Simulation summary

[r2SCAN+rVV10] half-Heusler TmNiSb: average volume per atom = 20 Å³ per atom [lab value: volume 20.26 Å³/atom (diffraction)]
[a hydrogen-like model (on r2SCAN's band mass)] ordered Sc2Se0.5S2.5 (C2/m), selenium vacancy (remark: a hydrogen-like estimate): donor level below the CBM (HSE06) = 0.02 eV, deepest defect transition level measured from the nearer of the VBM and CBM (HSE06) = 0.07 eV
[r2SCAN+rVV10] KTa(PO4)2 (C2/m) (remark: with most of the surface rearranged): particle elongation (Gibbs–Wulff construction) = 1.09, flatness of the Wulff construction = 2.46, dominant facet family's share of the equilibrium crystal shape (ECS) area = 43 %, area-averaged γ of the equilibrium crystal shape (ECS) = 0.58 J m-2, formation energy of a 5 nm nanoparticle = -2.611 eV per atom
[QSGW] Zn2SnGeP4 (I-4): calculated bandgap energy = 2.2 eV
[rev-vdW-DF2] Pt11GaS24 (R-3): average volume per atom = 18 Å³ per atom
[r2SCAN+rVV10] ordered GaSb0.75As0.25 (I-42m): net magnetization = 0.0 Bohr magnetons per atom
[r2SCAN+rVV10] ordered GeTe0.875Se0.125 (R3m), neutral germanium vacancy, Ge-rich: energy of formation = 0.1 eV
[r2SCAN+rVV10] InSe (indium monoselenide) (Pnnm): heat of formation = -0.6 eV per atom [lab value: InSe (phase not stated): formation enthalpy -28 kcal/mol (298 K)]
[an optimally tuned hybrid (PBE-based, with a spin-orbit correction)] CuZn2GaTe4 (I-42m): calculated smallest vertical gap minus fundamental gap at the optimally tuned hybrid level = 0.00 eV
[r2SCAN] KPd2Se3 (P-3m1): bulk elastic modulus = 26 GPa
[r2SCAN+rVV10] Eu (europium) (Cmme), (111) surface plane: WF = 3.0 eV [lab value: Eu (bcc, Im-3m): work function 2.5 eV (photoemission)]
[HSE06 with spin-orbit coupling] TlSbTe2 (thallium antimony telluride) (R-3m): energy gap E_g from HSE06 with spin-orbit interaction = 0.00 eV, E_inv (HSE06, negative for inverted bands) = 0.00 eV
[r2SCAN] ScTa3N6 (P21/m): calculated direct band gap = 0.63 eV
[r2SCAN+rVV10] Bi24OsAs7S48 (P1): density ρ = 5.93 g/cc, energy above the convex hull of competing phases = 71 meV per atom, cohesive energy per atom = 3.31 eV per atom
[r2SCAN+rVV10] CsLuZnSe3 (Cmcm): net magnetization = 0.0 Bohr magnetons per atom
[r2SCAN] YMgCu10 (R3m): density ρ = 7.61 g/cc, energy above the convex hull of competing phases = 55 meV per atom, cohesive energy per atom = 3.81 eV per atom, electronic DOS g(E_F) = 0.37 per eV per atom
[an estimate of Ce³⁺'s light (r2SCAN+U ΔSCF and a learned potential's force constants, scaled to measurement)] Sr2YSbO6 (P21/c): estimated Ce³⁺ 5d→4f emission energy = 2.59 eV
[r2SCAN] AlVO4 (P-1), (01-1) surface: adsorption energy of intact H2O (r²SCAN) = -1.62 eV
[r2SCAN] NbPd6Ag (P4/mmm), (112) surface plane: γ_surf = 1.6 J m-2
[HSE06] YMoN3 (C2/c): calculated direct band gap = 3.20 eV, calculated electronic band gap E_g with SOC included = 3.01 eV, density ρ = 5.02 g/cc, energy above the convex hull of competing phases = 1 meV per atom
[r2SCAN+D4] LiSb2Te4 (R-3m): modulus of rigidity (G) = 16 GPa, tensile modulus = 40 GPa
[r2SCAN] Ba3Pb2O7 (I4/mmm): calculated bandgap energy = 0.6 eV
[r2SCAN+rVV10] rutile germanium dioxide: area-averaged γ of the equilibrium crystal shape (ECS) = 1.69 J m-2, dominant facet family's share of the equilibrium crystal shape (ECS) area = 26 %, flatness of the Wulff construction = 1, particle elongation (Gibbs–Wulff construction) = 1.49, sphericity of the equilibrium crystal shape = 0.939, formation energy of a 5 nm nanoparticle = -1.779 eV per atom
[RPBE] Ti3Zn2N (P4132), (221) surface plane: DFT-RPBE adsorption energy E_ad of molecularly adsorbed N2 = -2.28 eV